Computed values

Sr2SeTe [R3m, no. 160] / PBEsol+D3(BJ) / calculated band-gap energy: 2.41 eV
AlMg2GeP [P21/m, no. 11] / LDA / calculated band-gap energy: 0.00 eV
Mg4Sb2O [I4/mmm], on the lattice of Mg4Bi2O / r2SCAN / calculated band-gap energy: 0.49 eV
AlB2-type HfB2 [P6/mmm], +2.25% biaxial strain in the (10-10) plane, other dimensions held / HSE06 / calculated band-gap energy: 0.00 eV [experimental value: unstrained HfB2 (P6/mmm): band gap 0 eV (a metal, no gap)]
VCsSe3 [C2221, no. 20] / M06-SX / calculated band-gap energy: 0.00 eV
PbV2O6 [C2/m] / HSE06 / calculated band-gap energy: 3.44 eV [experimental value: PbV2O6 (Pnma): band gap 2.6 eV]
Ti3Pb2O8 [C2/m, no. 12] / SCAN0 / calculated band-gap energy: 3.93 eV
Sc2CS [R3m, no. 160] / vdW-DF / calculated band-gap energy: 0.38 eV
Ge8S3Se4Te [R3m, no. 160] / PBE0 / calculated band-gap energy: 0.90 eV
Ba2Cd3Ag [R-3m] / HSE03+SOC / calculated band-gap energy: 0.00 eV
W3HfC2As2 [P3m1, no. 156] / HSEsol+SOC / calculated band-gap energy: 0.00 eV
inverse Heusler Mn2RuSn [F-43m], -1.5% biaxial strain in the (111) plane / HISS / calculated band-gap energy: 0.00 eV